Calculated properties

A sheet of NbSSe (+0.75% uniaxial strain in its plane, at right angles to a shortest lattice vector) was studied in PBE (remark: doubtful), where its E_vac − EF equals 5.6 eV.

Within PBE, Cr3Au4Cu6 (P63/mmc) is found to have a highest spin moment of any atom of 3.340 μ_B.

ε-FeSi (P213) was studied in r2SCAN (remark: without LO-TO splitting), where its highest Γ-point phonon frequency equals 489 1/cm. As measured, it has a highest zone-centre phonon of 436 cm⁻¹ (cubic B20, Raman scattering).

alpha-vanadium pentoxide was studied in PBEsol, where its average volume per atom equals 12 Å^3/atom. Measurements on it find a volume of 12.80 Å³/atom (292 K, diffraction).